First-principles data

According to r2SCAN, Al12ZrMg12Li4 in I-43m has a formation energy of -0.1 eV per atom.
At the r2SCAN level, RuNa3O3 in Cmcm shows a net magnetic moment of 0.0 μB per atom.
At the r²SCAN+rVV10 level, ReBiO4 in Cmcm shows a volume of 13 Å³ per atom. In experiments on it, the volume is 13.20 Å³/atom (diffraction).
At the HSE06+D3 level, La2CsBr5 in I4/mcm shows a volume of 32 Å³ per atom.
According to r2SCAN, OsCdSrO5 in C2/c has a volume of 14 Å³ per atom.
At the r²SCAN+rVV10 level, RbMn4AsSe3 in Amm2 shows a volume of 27 Å³ per atom.
According to r²SCANh, LuCa2H7 in P3m1 has a net magnetic moment of 0.0 μB per atom.
According to r²SCAN+U, Ru2CoO6 in P-31m has a theoretical band gap of 0.3 eV.
According to r²SCAN+U, MnPb2SiO6 in P21/m has a formation energy of -2.0 eV per atom.
According to HSE06, TlSe-type InTlS2 has a theoretical least direct gap of 1.40 eV. As measured, InTlS2 (layered, C2/c) has a smallest direct gap of 2.58 eV (10 K, absorption and reflection spectroscopy).
At the r2SCAN level, FeLi4H6 in Im-3m shows a volume of 9 Å³ per atom.
According to r²SCAN+U, Cr2NF3 in Imm2 has a density of 3.85 g/cm³, an energy above competing phases of 369 meV/atom and a states at Fermi level of 0.26 per eV per atom.